With GGA-PBE, we obtain for ZrSiO4 (zirconium orthosilicate) (space group F-43m, No. 216) (at 1.5 GPa) a V/N of 23.5 Å3/atom. When ZrSiO4 (I41/amd) at ambient pressure is measured, the volume is 10.97 Å³/atom (diffraction). With GGA-PBE, we obtain for PbSi2CGe2 (space group P3m1, No. 156) a V/N of 21.2 Å3/atom. Calculations on HfSnO4 (space group P-4m2, No. 115) with GGA-PBEsol yield a V/N of 11.2 Å3/atom. Calculations on Mo3InTe3 (space group P63/m) with PET-OMAD-S (machine-learned potential) yield a V/N of 24.7 Å3/atom. Calculations on FeB-type titanium monoboride (+1% biaxial strain in the (001) plane) with LDA yield a V/N of 10.3 Å3/atom. Experimentally, unstrained TiB (Pnma) has a volume of 10.67 Å³/atom (diffraction). With PBE+D3(BJ), we obtain for AlB2As3 (space group P-6m2) (at 4 GPa) a V/N of 16.3 Å3/atom. Calculations on Sb2WO6 (space group Aea2, No. 41) (+3% biaxial strain in the (010) plane) with GGA-PBEsol yield a V/N of 13.8 Å3/atom. When unstrained Sb2WO6 (P-1) is measured, the volume is 14.04 Å³/atom (295 K, diffraction). With RPBE, we obtain for Ag2CuSn (space group P3m1, No. 156) a V/N of 19.6 Å3/atom. With MACE-MPA-0 (machine-learned potential), we obtain for Mg5S3SeTe (space group Imm2) a V/N of 26.2 Å3/atom. With GGA-PBE, we obtain for orthorhombic perovskite lanthanum scandate a V/N of 13.6 Å3/atom. When LaScO3 (Pnma) is measured, the volume is 13.31 Å³/atom (diffraction). Calculations on HfZrTi2Si4 (space group Pm) (+1.5% uniaxial strain along [010]) with PET-OMAD-S (machine-learned potential) yield a V/N of 16.0 Å3/atom. With GGA-PBEsol, we obtain for Fe7PtPd6 (space group P4/mmm, No. 123) (+0.75% biaxial strain in the (001) plane) a V/N of 13.3 Å3/atom. Calculations on HgAl2S4 (space group P-42m, No. 111) with GGA-PBE yield a V/N of 23.2 Å3/atom. Measurements on HgAl2S4 (I-4) find a volume of 22.07 Å³/atom (diffraction). Calculations on CoNiSi4 (space group P4/mmm) (-1% uniaxial strain along [001]) with GGA-PBE yield a V/N of 13.0 Å3/atom. With GGA-PBEsol, we obtain for tetragonal tungsten disilicide (-1.5% biaxial strain in the (100) plane) a V/N of 13.1 Å3/atom. When unstrained WSi2 (I4/mmm) is measured, the volume is 13.48 Å³/atom (diffraction). Calculations on ordered Ge0.25Si0.75O2 (space group Cmmm, No. 65) with r²SCAN+rVV10 yield a V/N of 8.1 Å3/atom. With SevenNet-l3i5 (machine-learned potential), we obtain for VZn2Ge (space group P4/mmm, No. 123) (remark: doubtful: it relaxed to a cell whose proportions differ from the given one's by over 8%) a V/N of 14.6 Å3/atom. Calculations on Y2CdP2Br2 (space group R3m, No. 160) with LDA yield a V/N of 27.5 Å3/atom. Calculations on Ti (titanium) (space group Fm-3m, No. 225) with LDA yield a V/N of 16.0 Å3/atom. In experiments on Ti (P63/mmc), the volume is 17.64 Å³/atom (diffraction). With GGA-PBEsol, we obtain for RuB2 (space group Pmmn) (+2.4% biaxial strain in the (001) plane) a V/N of 9.2 Å3/atom. Experiment gives unstrained RuB2 (Pmmn) a volume of 8.97 Å³/atom (diffraction). Calculations on LiLa4AuO8 (space group Cmmm, No. 65) (+4.5% uniaxial strain along [001]) with PET-OMat-S (machine-learned potential) yield a V/N of 15.4 Å3/atom. Experimentally, unstrained LiLa4AuO8 (Cmmm) has a volume of 14.80 Å³/atom (diffraction). Calculations on SiSn (space group Cm) with GFN1-xTB (tight binding) yield a V/N of 26.8 Å3/atom. Calculations on KTaO3 (space group Pm-3m) (-3.6% biaxial strain in the (001) plane) with LDA yield a V/N of 11.6 Å3/atom. In experiments on unstrained KTaO3 (Pm-3m), the volume is 12.69 Å³/atom (298 K, diffraction). Calculations on antiperovskite Cr3GaN with GGA-PBEsol yield a V/N of 10.8 Å3/atom.